Computed values

| Crystal | Space group | Method | Mean atomic volume [Å^3/atom] | lab value |
|---|---|---|---|---|
| ZnPt2RhO6 | Cmmm | DFT-r2SCAN | 11 | - |
| UMnBaO₆ | P312 | r²SCAN+U | 16 | - |
| La4Pd12Pt | Im-3m | DFT-r2SCAN | 19 | - |
| C4H8Li2N8O10 | P-1 | r²SCAN+rVV10 | 9 | - |
| Tl2PbCl8 | C2/m | r²SCAN+rVV10 | 28 | - |
| Cs₆Po₂Se | Immm | r²SCAN+rVV10 | 57 | - |
| Sn₂RuSc | I4/mmm | DFT-r2SCAN | 20 | - |
| AgCsHBr₃ | C2/m | r²SCAN+rVV10 | 31 | - |
| Al₂MgO₄ | R3m | DFT-r2SCAN | 9 | Al2MgO4 (Fd-3m): volume 9.42 Å³/atom (diffraction) |
| CsK5Ru2O9 | Pnma | DFT-r2SCAN | 19 | - |
| Ta₃Al₅La₂Sr₆O₂₄ | R3̄m | DFT-r2SCAN | 12 | - |
| CuAgF₃ | I4/mmm | DFT-r2SCAN | 13 | - |
| Cs₂N₂Te | R3̄m | r²SCAN+rVV10 | 35 | - |
| BaGa2O(BO3)2 | R32 | DFT-r2SCAN | 16 | BaGa2O(BO3)2 (Cmcm): volume 12.36 Å³/atom (diffraction) |
| ordered RaZr₀.₅Ti₀.₅O₃ | Fm3̄m | DFT-r2SCAN | 14 | - |
| MnCuAl2 | P4/mmm | DFT-r2SCAN | 13 | - |